First-principles data

| Formula | Symmetry | System | Method | Remark | Result | expt. |
|---|---|---|---|---|---|---|
| ordered AlSe₀.₅S₀.₅ | - | free-standing 2D crystal | PBEsol | doubtful | ionisation energy 5.33 eV | - |
| Zr₂S₂SeTe | - | free-standing 2D crystal | r²SCAN+SOC | - | calculated bandgap 0.16 eV | - |
| Zn4GeSiO8 | I-4 | - | PW91 | doubtful | hole effective mass (harmonic mean over directions) 3.140 m0 | - |
| In₂Ga₅As₇ | R3m | +2% biaxial strain parallel to (0001) | PBE | - | energy relative to the unstrained structure 7.253 meV per atom; mean biaxial stress (tension positive) 2.281 GPa | - |
| SrNi3VO8 | R-3m | - | PBE+U | - | volume 13.2 A^3/atom | - |
| ordered AlP₀.₅As₀.₅ | R3m | - | PW91 | doubtful: it includes the strain energy of another functional's geometry | formation enthalpy -0.60 eV per atom | - |
| Tl₉Sb₂AsS₉ | P3m1 | biaxially strained by +3% in the (11-20) plane, cell otherwise fixed | RPBE | - | calculated min. direct gap 1.749 eV | - |
| HfZrTi2Se8 | Pmm2 | +1% biaxial strain in the (001) plane | PBE | doubtful: the average over energy may be far from the value at the Fermi level itself, and can even change the other way | near-Fermi-level density of states (DOS, window half-width ≈ 0.4 eV) 0.331 states/eV per atom | - |
| CrFeCo₄Ge₂ | R-3m | - | PBEsol | doubtful | near-Fermi-level density of states (DOS, window half-width ≈ 0.2 eV) 0.533 states/eV per atom; degree of spin polarisation around EF 26.10 % | - |
| bct Sn | I4/mmm | - | PBEsol | - | ρ 7.538 g/cm^3; avg. NN distance rNN 3.244 angstrom; lattice parameter a 3.854 angstrom; lattice parameter c 3.522 angstrom; mean distance d_avg of the 6 nearest atoms from the Sn site 3.244 angstrom | a = 3.182, c = 5.831 Å (diffraction); Sn (A5, I41/amd): density = 7.3 g/cm³ (298 K) |
| ZrS₂ | P-3m1 | -0.75% biaxial strain parallel to (0001) | PBE+D3(BJ) | - | energy relative to the unstrained structure 1.327 meV per atom; mean biaxial stress (tension positive) -1.240 GPa | - |
| BeSnCTe | I212121 | at 3 GPa | TPSS | - | calculated bandgap 0.00 eV | - |